## Ti<sub>2</sub>Mg<sub>3</sub>O<sub>7</sub> [No. 36]
Boltzmann equation in r2SCAN results
relative coherence contribution to the lattice thermal conductivity at 300 K (BTE, r2SCAN): 27.84 %
highest-to-lowest directional ratio of lattice thermal conductivity κ<sub>l</sub> at 300 K obtained by solving the BTE with r2SCAN force constants: 1.12
smallest eigenvalue of the κ<sub>L</sub> tensor at 300 K (r2SCAN-BTE): 3.60 W/(m·K)
average phonon linewidth-to-frequency ratio at 300 K from the Boltzmann transport equation with r2SCAN: 3.19 %
orientationally averaged κ<sub>lat</sub> at 300 K from r2SCAN: 3.79 W/(m·K)

## Sr2YSbO6 [P21/c]
Boltzmann equation in r2SCAN results
relative coherence contribution to the lattice thermal conductivity at 300 K (BTE, r2SCAN): 11.66 %
highest-to-lowest directional ratio of lattice thermal conductivity κ<sub>l</sub> at 300 K obtained by solving the BTE with r2SCAN force constants: 1.11
smallest eigenvalue of the κ<sub>L</sub> tensor at 300 K (r2SCAN-BTE): 3.23 W/(m·K)
average phonon linewidth-to-frequency ratio at 300 K from the Boltzmann transport equation with r2SCAN: 2.48 %
orientationally averaged κ<sub>lat</sub> at 300 K from r2SCAN: 3.36 W/(m·K)

## Ga3VO7 [R3m]
Boltzmann equation in r2SCAN results
relative coherence contribution to the lattice thermal conductivity at 300 K (BTE, r2SCAN): 11.00 %
highest-to-lowest directional ratio of lattice thermal conductivity κ<sub>l</sub> at 300 K obtained by solving the BTE with r2SCAN force constants: 1.08
r2SCAN phonon thermal conductivity κ<sub>ph</sub> in the direction of poorest heat conduction at 300 K: 3.92 W/(m·K)
average phonon linewidth-to-frequency ratio at 300 K from the Boltzmann transport equation with r2SCAN: 3.90 %
direction-averaged lattice contribution to the thermal conductivity at 300 K from Boltzmann transport theory at the r2SCAN level: 4.14 W/(m·K)

## 2H-stannic sulfide
Boltzmann equation in r2SCAN+rVV10 results
relative coherence contribution to the lattice thermal conductivity at 300 K (BTE, r2SCAN): 0.75 %
highest-to-lowest directional ratio of lattice thermal conductivity κ<sub>l</sub> at 300 K obtained by solving the BTE with r2SCAN force constants: 6.95
smallest eigenvalue of the κ<sub>L</sub> tensor at 300 K (r2SCAN-BTE): 2.32 W/(m·K)
average phonon linewidth-to-frequency ratio at 300 K from the Boltzmann transport equation with r2SCAN: 1.90 %
direction-averaged lattice contribution to the thermal conductivity at 300 K from Boltzmann transport theory at the r2SCAN level: 11.54 W/(m·K)
measured: SnS2 (P-3m1): thermal conductivity 3.45 W/(m K) (nanostructure, 16 nm, in the basal plane, 295 K, microfabricated thermoelectric measurement platform)

## kesterite ZnAg<sub>2</sub>GeS<sub>4</sub>
Boltzmann equation in r2SCAN results
relative coherence contribution to the lattice thermal conductivity at 300 K (BTE, r2SCAN): 16.10 %
κ<sub>L</sub>,max/κ<sub>L</sub>,min (r2SCAN, 300 K): 1.22
r2SCAN phonon thermal conductivity κ<sub>ph</sub> in the direction of poorest heat conduction at 300 K: 0.66 W/(m·K)
r2SCAN average phonon linewidth-to-frequency ratio at 300 K: 4.2 %
direction-averaged lattice contribution to the thermal conductivity at 300 K from Boltzmann transport theory at the r2SCAN level: 0.76 W/(m·K)

## MgScCrS4 [Imma]
Boltzmann equation in r2SCAN results
relative coherence contribution to the lattice thermal conductivity at 300 K (BTE, r2SCAN): 2.01 %
average phonon linewidth-to-frequency ratio at 300 K from the Boltzmann transport equation with r2SCAN: 0.83 %

## CdCu<sub>2</sub>SiSe<sub>4</sub> [No. 7]
Boltzmann equation in r2SCAN+rVV10 results
relative coherence contribution to the lattice thermal conductivity at 300 K (BTE, r2SCAN): 5.52 %
maximum-to-minimum directional phonon thermal conductivity ratio at 300 K from vdW-corrected r²SCAN: 1.15
lattice thermal conductivity along the least conductive direction at 300 K (dispersion-corrected r2SCAN): 2.30 W/(m·K)
mode-averaged phonon linewidth normalized by frequency at 300 K in r2SCAN with van der Waals corrections: 3.2 %
direction-averaged lattice contribution to the thermal conductivity at 300 K from Boltzmann transport theory at the r2SCAN level: 2.44 W/(m·K)

## LiY2AlO [P4/mmm]
Boltzmann equation in r2SCAN results
relative coherence contribution to the lattice thermal conductivity at 300 K (BTE, r2SCAN): 0.98 %
average phonon linewidth-to-frequency ratio at 300 K from the Boltzmann transport equation with r2SCAN: 1.90 %

## AlMg<sub>2</sub>AsN<sub>4</sub> [No. 31]
Boltzmann equation in r2SCAN results
relative coherence contribution to the lattice thermal conductivity at 300 K (BTE, r2SCAN): 0.33 %
highest-to-lowest directional ratio of lattice thermal conductivity κ<sub>l</sub> at 300 K obtained by solving the BTE with r2SCAN force constants: 1.54
smallest eigenvalue of the κ<sub>L</sub> tensor at 300 K (r2SCAN-BTE): 49.85 W/(m·K)
average phonon linewidth-to-frequency ratio at 300 K from the Boltzmann transport equation with r2SCAN: 0.40 %
orientationally averaged κ<sub>lat</sub> at 300 K from r2SCAN: 66.8 W/(m·K)

## ordered Mg<sub>0.5</sub>Zn<sub>0.5</sub>S [No. 115]
Boltzmann equation in r2SCAN results
relative coherence contribution to the lattice thermal conductivity at 300 K (BTE, r2SCAN): 0.51 %
highest-to-lowest directional ratio of lattice thermal conductivity κ<sub>l</sub> at 300 K obtained by solving the BTE with r2SCAN force constants: 1.26
smallest eigenvalue of the κ<sub>L</sub> tensor at 300 K (r2SCAN-BTE): 15.10 W/(m·K)
average phonon linewidth-to-frequency ratio at 300 K from the Boltzmann transport equation with r2SCAN: 0.96 %
orientationally averaged κ<sub>lat</sub> at 300 K from r2SCAN: 17.7 W/(m·K)

## W<sub>5</sub>Ag<sub>4</sub>O<sub>17</sub> [No. 2]
Boltzmann equation in r2SCAN results
relative coherence contribution to the lattice thermal conductivity at 300 K (BTE, r2SCAN): 49.90 %
r2SCAN average phonon linewidth-to-frequency ratio at 300 K: 4.8 %

## CdCaO<sub>2</sub> [No. 166]
Boltzmann equation in r2SCAN results
relative coherence contribution to the lattice thermal conductivity at 300 K (BTE, r2SCAN): 3.00 %
highest-to-lowest directional ratio of lattice thermal conductivity κ<sub>l</sub> at 300 K obtained by solving the BTE with r2SCAN force constants: 1.42
smallest eigenvalue of the κ<sub>L</sub> tensor at 300 K (r2SCAN-BTE): 6.75 W/(m·K)
average phonon linewidth-to-frequency ratio at 300 K from the Boltzmann transport equation with r2SCAN: 2.70 %
orientationally averaged κ<sub>lat</sub> at 300 K from r2SCAN: 8.6 W/(m·K)

## α-Al2O3 [R-3c]
Boltzmann equation in r2SCAN results
relative coherence contribution to the lattice thermal conductivity at 300 K (BTE, r2SCAN): 1.71 %
highest-to-lowest directional ratio of lattice thermal conductivity κ<sub>l</sub> at 300 K obtained by solving the BTE with r2SCAN force constants: 1.10
smallest eigenvalue of the κ<sub>L</sub> tensor at 300 K (r2SCAN-BTE): 34.64 W/(m·K)
average phonon linewidth-to-frequency ratio at 300 K from the Boltzmann transport equation with r2SCAN: 0.73 %
orientationally averaged κ<sub>lat</sub> at 300 K from r2SCAN: 35.8 W/(m·K)
measured: thermal conductivity 30 W/(m K) (300 K)

## ordered Hg<sub>0.25</sub>Zn<sub>0.75</sub>Te [No. 31]
Boltzmann equation in r2SCAN results
relative coherence contribution to the lattice thermal conductivity at 300 K (BTE, r2SCAN): 4.00 %
κ<sub>L</sub>,max/κ<sub>L</sub>,min (r2SCAN, 300 K): 1.39
r2SCAN phonon thermal conductivity κ<sub>ph</sub> in the direction of poorest heat conduction at 300 K: 2.13 W/(m·K)
r2SCAN average phonon linewidth-to-frequency ratio at 300 K: 1.6 %
direction-averaged lattice contribution to the thermal conductivity at 300 K from Boltzmann transport theory at the r2SCAN level: 2.54 W/(m·K)

## BeTe [F-43m]
Boltzmann equation in r2SCAN results
relative coherence contribution to the lattice thermal conductivity at 300 K (BTE, r2SCAN): 0.23 %
highest-to-lowest directional ratio of lattice thermal conductivity κ<sub>l</sub> at 300 K obtained by solving the BTE with r2SCAN force constants: 1.00
smallest eigenvalue of the κ<sub>L</sub> tensor at 300 K (r2SCAN-BTE): 77.55 W/(m·K)
average phonon linewidth-to-frequency ratio at 300 K from the Boltzmann transport equation with r2SCAN: 0.23 %
direction-averaged lattice contribution to the thermal conductivity at 300 K from Boltzmann transport theory at the r2SCAN level: 77.55 W/(m·K)
average lattice thermal conductivity at 300 K for a grain size of 20 nm (r2SCAN): 8.67 W/(m·K)

## AlSiCN [No. 156]
Boltzmann equation in r2SCAN results
relative coherence contribution to the lattice thermal conductivity at 300 K (BTE, r2SCAN): 0.00 %
highest-to-lowest directional ratio of lattice thermal conductivity κ<sub>l</sub> at 300 K obtained by solving the BTE with r2SCAN force constants: 1.44
r2SCAN phonon thermal conductivity κ<sub>ph</sub> in the direction of poorest heat conduction at 300 K: 231.9 W/(m·K)
average phonon linewidth-to-frequency ratio at 300 K from the Boltzmann transport equation with r2SCAN: 0.20 %
direction-averaged lattice contribution to the thermal conductivity at 300 K from Boltzmann transport theory at the r2SCAN level: 300.65 W/(m·K)